We ran HSEsol on a freestanding sheet of ScTeCl (both in-plane lattice constants changed by +1%) (remark: doubtful) and found that its CBM depth below vacuum is 3.30 eV.
We ran PW91 on RuNiSi2 (space group P4/mmm, tetragonal) (pressurized to 1.5 GPa) and found that its density of states within about 0.2 eV of the Fermi energy is 0.335 states/eV per atom and its mean carrier speed at the Fermi energy is 4.831 10⁵ m/s.
We ran PBEsol on barium iodide (space group Fm-3m, cubic) and found that its low-frequency dielectric constant is 8.6.
When Au8O3S (space group P-42m) is calculated with r2SCAN+rVV10, the calculated band gap Eg is 0.73 eV.
We ran WC on HfTiN (space group Cmmm, orthorhombic) (-3% equibiaxial strain in (010)) and found that its density of states within about 0.2 eV of the Fermi energy is 0.486 states/eV per atom.
We ran HSE06 on Al2CO (space group R3m) and found that its calculated minimum direct band gap is 0.268 eV.
We ran PBE+D3(BJ) on thallium gallium disulfide (space group P-6m2, hexagonal) and found that its calculated minimum direct band gap is 0.334 eV. As measured, TlGaS2 (monoclinic, C2/c) has a smallest direct gap of 2.62 eV (single crystal, low temperature, exciton peak plus estimated exciton binding energy, exciton absorption).
When LiPbSi (space group P63/mmc, hexagonal) is calculated with PBEsol, the average volume per atom is 20.7 Å³/atom.
We ran PBE on WCrAlC (space group P63mc, hexagonal) (remark: doubtful: it includes the strain energy of another functional's geometry) and found that its formation energy from the elements is -0.11 eV atom⁻¹.
When Ag2Cu3NiSn2 (space group R3m, rhombohedral) (pressurized to 3 GPa) is calculated with PBE, the lattice parameter a is 4.432 Å, the length of lattice vector c is 22.08 Å, the density ρ is 9.317 g cm⁻³ and the ⟨dNN⟩ is 2.632 Å.
We ran PBE on Cu3Au-type Pt3Sn and found that its density of states within about 0.2 eV of the Fermi energy is 0.297 states/eV per atom and its mean carrier speed at the Fermi energy is 3.103 10⁵ m/s.
When B2AlAsSb2 (space group P3m1) is calculated with r2SCAN, the wavenumber of the lowest-lying optical phonon at the Brillouin zone centre (negative if imaginary) is 74.22 cm-1.
We ran GLLB-SC on ordered In0.75Ga0.25Te0.25Se0.75 (space group P3m1, trigonal) and found that its calculated minimum direct band gap is 0.575 eV.
We ran r2SCAN on Ti2C (space group R-3m) and found that its density of states within about 0.2 eV of the Fermi energy is 0.644 states/eV per atom and its mean carrier speed at the Fermi energy is 2.961 10⁵ m/s.
We ran r2SCAN on Ga2O2Se (space group I4/mmm, tetragonal) and found that its density of states within about 0.2 eV of the Fermi energy is 0.185 states/eV per atom.
When InGa2N3 (space group P3m1, trigonal) (ε_[1-100] = +2.4%, uniaxial) is calculated with HSE06@PBE, the calculated minimum direct band gap is 1.430 eV.
We ran PBE on Sc2In3AlN6 (space group Fmmm) (Fmmm order with 67% unlike pairs) and found that its average volume per atom is 11.8 Å³/atom.
When AgCl (space group F-43m) is calculated with PET-OMat-S (machine-learned potential), the average volume per atom is 27.7 Å³/atom. When AgCl (Fm-3m) is measured, the volume is 21.33 Å³/atom (diffraction).
We ran RPBE on NaTl-type LiZn (space group Fd-3m, cubic) and found that its average volume per atom is 15.4 Å³/atom. When LiZn (Fd-3m) is measured, the volume is 15.14 Å³/atom (diffraction).
We ran RPBE on orthorhombic Bi2Se3 (space group Pnma) and found that its electron effective mass m* is 0.28 m_0. Experimentally, Bi2Se3 (trigonal, R-3m) has an electron mass of 0.15 m_e (density-of-states).
When sphalerite zinc telluride (-0.5% equibiaxial strain in (001)) is calculated with PBE (remark: without LO-TO splitting), the highest phonon wavenumber at q = 0 (without LO–TO splitting) is 174 cm-1. In the lab, unstrained ZnTe (F-43m) shows a highest zone-centre phonon of 176.8 cm⁻¹ (inelastic neutron scattering at room temperature).
When indium(I) selenide (space group I4/mmm, tetragonal) (cell parameters taken from Ag2Se) is calculated with PBEsol, the ⟨dNN⟩ is 2.724 Å and the mean In-site bond distance (CN = 4) is 2.724 Å.
We ran PBEsol on half-Heusler TiNiGe (space group F-43m, cubic) and found that its hole effective mass (harmonic mean over directions) is 0.871 m_0, its Voigt–Reuss–Hill shear modulus is 90.40 GPa, its Young's modulus (Voigt–Reuss–Hill average) is 228.2 GPa, its single-crystal elastic constant C11 is 263.9 GPa and its single-crystal elastic constant C12 is 108.2 GPa.
We ran r2SCAN+D3(BJ) on magnesium silicon nitride (space group P-6m2, hexagonal) and found that its formation energy from the elements is -0.71 eV atom⁻¹.